OFR2 predicts that NbTa5 [R-3m] has a volume of 18.3 Å³ per atom.
DFT-r2SCAN predicts that In2Al4N5As [P1] has a volume of 13.5 Å³ per atom.
DFT-r2SCAN predicts that GaMn2Ge [I4mm] has a volume of 15.8 Å³ per atom.
DFT-PBEsol gives Au8Sc3Hf3 [Amm2] a volume of 18.5 Å³ per atom.
DFT-r2SCAN gives Ga4V2Er [I4/mmm] a volume of 15.9 Å³ per atom. In experiments on it, the volume is 16.22 Å³/atom (diffraction).
SevenNet-l3i5+D3(BJ) (machine-learned potential) predicts that Sc4Te3Se3 [C2] has a volume of 26.2 Å³ per atom.
DFT-PBEsol gives SrMg2SnSi [I4mm] a volume of 24.8 Å³ per atom.
DFT-r2SCAN gives SnInCdSr4Si [Cm] a volume of 33.8 Å³ per atom.